First-principles data

Q: What does r²SCAN give for ordered Cs0.5RbK0.5AuBi [Pm]?
A: The atomic volume is 39.9 Å³/atom.

Q: What does r2SCAN+rVV10 give for Ca2Rh3Ni [R-3m]?
A: The atomic volume is 16.7 Å³/atom.

Task: estimate the HSE06 result for InAu2Sb [R-3m].
Answer: atomic volume 23.0 Å³/atom

Q: What does PBEsol give for ordered MgLaAuSi1.5Ge0.5 [C2]?
A: The atomic volume is 19.7 Å³/atom.

Q: What does r2SCAN+SOC give for LaPtAs [P63/mmc]?
A: The atomic volume is 22.5 Å³/atom.

Q: What does HSE06 give for ordered Mg0.5Zn0.25Cd0.25O [I-4]?
A: The atomic volume is 12.8 Å³/atom.

Task: estimate the vdW-DF3-opt2 result for CsLaSTe [R3m].
Answer: atomic volume 36.7 Å³/atom

Q: What does PET-OMAD-S (machine-learned potential) give for Nb2H [C222]?
A: The atomic volume is 12.7 Å³/atom.

Task: estimate the LDA result for Zr3AlC [Pm-3m].
Answer: atomic volume 17.5 Å³/atom

Q: What does r²SCAN give for cadmium telluride [R3m]?
A: The atomic volume is 35.3 Å³/atom.
Measurements on CdTe (F-43m) find a volume of 34.01 Å³/atom (diffraction).

Q: What does PBEsol give for palladium tetrafluoride [Fdd2] (under biaxial strain of +2.4% in the (001) plane)?
A: The atomic volume is 12.9 Å³/atom.
Experiment gives unstrained PdF4 (Fdd2) a volume of 12.57 Å³/atom (diffraction).

Q: What does LDA give for ordered PbGe3.5Si1.5 [P3m1]?
A: The atomic volume is 23.9 Å³/atom.

Q: What does MACE-MPA-0 (machine-learned potential) give for MgHgZn3Se5 [R3m]?
A: The atomic volume is 25.8 Å³/atom.

Q: What does r²SCAN give for KLaTi2O6 [Imm2]?
A: The atomic volume is 11.9 Å³/atom.

Task: estimate the PBEsol result for CsLiMgS2 [I-4m2].
Answer: atomic volume 24.1 Å³/atom

Q: What does OFR2 give for InAg2Sb [Pmmm] (remark: doubtful: it relaxed to a cell whose proportions differ from the given one's by over 8%)?
A: The atomic volume is 22.6 Å³/atom.